| Formula | Space group | Case | Functional | Remark | Result | expt. |
|---|---|---|---|---|---|---|
| Ag$_{4}$Al$_{4}$S$_{5}$O$_{3}$ | #1 | - | optB88-vdW | doubtful: it includes the strain energy of another functional's geometry | excess enthalpy over a mechanical mixture of Pna21 AgAlO$_{2}$ and Pna21 AgAlS$_{2}$ 25.55 meV/atom | - |
| SrHfO$_{3}$ | #63 | -2% equibiaxial strain in (001) | r²SCAN | - | low-frequency dielectric constant 34.3 | unstrained SrHfO3 (Pnma): static permittivity = 31 (ceramic, at 1 MHz) |
| LaLuAg$_{2}$Cu$_{2}$Zn$_{6}$ | #44 | - | rev-vdW-DF2 | doubtful: it includes the strain energy of another functional's geometry | ΔH$_{f}$ -0.24 eV/atom | - |
| Ti$_{2}$InN | #166 | - | MACE-MPA-0 (machine-learned potential) | - | minimum optical phonon frequency ω$_{min}$ at the Γ point (imaginary modes negative) 86.59 cm⁻¹ | - |
| Nb$_{2}$NiSi$_{2}$ | #127 | - | r2SCAN-L | - | electronic DOS in a window of about ±0.2 eV centered on the Fermi energy 0.607 states/eV per atom | - |
| MnFeAuC | #10 | - | r²SCAN | - | ΔH$_{f}$ 0.03 eV/atom | - |
| CaSO$_{4}$ | #141 | - | PBEsol | - | volume 12.3 Å^3/atom | CaSO4 (Cmcm): volume = 12.76 Å³/atom (diffraction) |
| CuAl$_{3}$ | #12 | - | PET-MAD-S 1.6 (machine-learned potential) | - | volume 14.6 Å^3/atom | - |
| ordered Mg$_{0.5}$Cd$_{0.5}$SnSb$_{0.5}$As$_{1.5}$ | #8 | - | r2SCAN+rVV10 | - | electronic DOS in a window of about ±0.2 eV centered on the Fermi energy 0.049 states/eV per atom | - |
| α-PbO2-type TiO$_{2}$ | - | -1.5% equibiaxial strain in (001) | PBEsol | - | calculated band-gap energy 2.62 eV | TiO2 (Pbcn): band gap = 3.18 eV (powder, nanostructure, valence-loss EELS and UV-VIS diffuse reflectance) |
| Cu$_{3}$Ir$_{4}$Ge$_{2}$ | #164 | lattice fixed to that of Cu$_{3}$Co$_{4}$Ge$_{2}$ | PBEsol | - | calculated band-gap energy 0.00 eV | - |
| CoPt2Si6 | P-3m1 | - | r²SCAN | - | phonon-limited in-plane resistivity ρ$_{ab}$ at 300 K 12.02 uOhm cm; phonon-limited resistivity along the c axis at 300 K 18.89 uOhm cm; electron-phonon coupling strength λ 0.284; electron mean free path λ (300 K) 15.48 nm | - |
| TiMoN$_{2}$ | #38 | - | HSE06 | - | calculated band-gap energy 0.00 eV | - |
| Ga2Sc2BN5 | Imm2 | - | TASK | - | effective mass of electrons 0.34 m_e | - |
| NbAgNi4 | F-43m | - | optPBE-vdW | without LO-TO splitting | highest phonon wavenumber at q = 0 (without LO–TO splitting) 382 cm⁻¹ | - |
| CaSc$_{2}$HfO$_{6}$ | #148 | - | r²SCAN | - | ΔH$_{f}$ -3.67 eV/atom | - |